Computed values

## Ni3 Pd3 Rb4 S8 (space group #5), under biaxial strain of +2% in the (001) plane
HSE results
computed minimum vertical band gap: 2.433 eV

## ordered ZnSe0.4Te0.6 (space group #8)
GGA-PBE results
conduction-band effective mass: 0.08 m₀

## Co3 Ni1 Ru4 (space group #123)
GGA-PBE results
D_calc: 10.62 g/cm3
avg. NN distance r_NN: 2.535 Å
unit-cell parameter a: 3.030 Å
c-axis length: 10.89 Å
average nearest-neighbor distance at the 8-coordinate Ru site: 2.539 Å

## Hf2 N3 Nb1 (space group #139), ε_[001] = +1.2%, uniaxial
r²SCAN results
unit-cell parameter a: 3.159 Å
c-axis length: 13.69 Å
D_calc: 11.96 g/cm3
avg. NN distance r_NN: 2.200 Å
minimum distance from N to its nearest neighbors: 2.161 Å
first-shell N bond distance (max.): 2.352 Å

## Ag1 Cr1 S2 (space group #160)
GGA-PBEsol results
cell volume per atom: 17 A^3/atom
observed: volume = 17.93 Å³/atom (4 K, diffraction)

## Ge1 Si9 Ta1 W4 (space group #107), under biaxial strain of +0.5% in the (001) plane
PET-OMAD-S (machine-learned potential) results
strain energy E_s: 0.934 meV per atom
mean biaxial stress (tension positive): 2.157 GPa

## ScIn2GaO6 (space group R3)
vdW-DF-cx results
computed bandgap energy: 2.2 eV

## Ca2CuNiO6 (space group P4/mmm)
SevenNet-l3i5 (machine-learned potential) results
lowest optical-branch frequency at the BZ center (negative for an imaginary mode): -85.00 cm-1

## GeSb2S4 (space group I-4m2)
GGA-PBE results
unit-cell parameter a: 5.498 Å
c-axis length: 10.89 Å
D_calc: 4.481 g/cm3
avg. NN distance r_NN: 2.719 Å
minimum distance from S to its nearest neighbors: 2.711 Å
first-shell S bond distance (max.): 2.749 Å

## ordered Mg0.75Zn0.25O (space group #123), 10 GPa
rigid-ion Morse (force field) results
lowest optical-branch frequency at the BZ center (negative for an imaginary mode): 152.8 cm-1

## As2 Co2 Ir1 Ni1 (space group #189), under biaxial strain of -2% in the (0001) plane
GGA-PBE results
cell volume per atom: 13 A^3/atom

## Br1 Pb2 Sb1 (space group #156), under biaxial strain of +0.75% in the (0001) plane
PBE0@PBE results
computed minimum vertical band gap: 1.311 eV

## Cd1 Se1 Te1 Zn1 (space group #25)
GGA-PBEsol results
cell volume per atom: 28 A^3/atom

## Heusler TiAlRu2 (space group Fm-3m)
r²SCAN results
average DOS within approximately ±0.2 eV of the Fermi level: 0.857 states/eV per atom
mean Fermi speed: 3.435 10⁵ m/s
G_H: 100.7 GPa
aggregate Young's modulus Y (VRH): 263.3 GPa
C11: 364.9 GPa
C12: 158.5 GPa

## Ge1 Ni2 Ti1 (space group #59)
GGA-PBE results
computed bandgap energy: 0.0 eV

## Si2 W1 (space group #225)
LDA results
remark: doubtful
mean Fermi speed: 4.750 10⁵ m/s

## In2Al2P3Sb (space group Cmm2), P2 order
rev-vdW-DF2 results
cell volume per atom: 26 A^3/atom

## Al1 Ta1 (space group #123)
r²SCAN results
remark: without LO-TO splitting
ω_max(Γ): 311 cm-1

## Nb (space group #229)
r²SCAN results
average DOS within approximately ±0.2 eV of the Fermi level: 1.462 states/eV per atom
mean Fermi speed: 5.797 10⁵ m/s
direction-averaged ω_p: 9.256 eV
orientation-averaged ρλ product: 3.986 10⁻¹⁶ Ω m²
observed: plasma energy = 7.91 eV (from infrared Drude fit, optical), product of resistivity and mean free path = 3.72 10⁻¹⁶ Ω m² (the material constant of Mayadas et al.)

## WC-type MoN (space group #187)
AM05 results
cell volume per atom: 10 A^3/atom
observed: MoN (P63mc): volume = 10.01 Å³/atom (diffraction)

## B2 Fe1 Ni1 (space group #38), ε_[010] = -1%, uniaxial
MACE-MPA-0 (machine-learned potential) results
strain energy E_s: 0.485 meV per atom
axial stress under uniaxial loading (tensile positive): -2.035 GPa

## wurtzite GaN (space group #186), under biaxial strain of +1.5% in the (11-20) plane
GGA-PBEsol results
remark: doubtful
mean biaxial stress (tension positive): 5.866 GPa

## VReS2Te2 (space group P-6m2), at 1 GPa
rev-vdW-DF2 results
average DOS within approximately ±0.2 eV of the Fermi level: 0.696 states/eV per atom
spin polarization P close to the Fermi level: -19.94 %
maximum site-projected spin moment: 0.720 Bohr magnetons

## C1 Ge2 Si2 Sn1 (space group #44), under biaxial strain of +1.2% in the (001) plane
GGA-PBEsol results
computed bandgap energy: 0.0 eV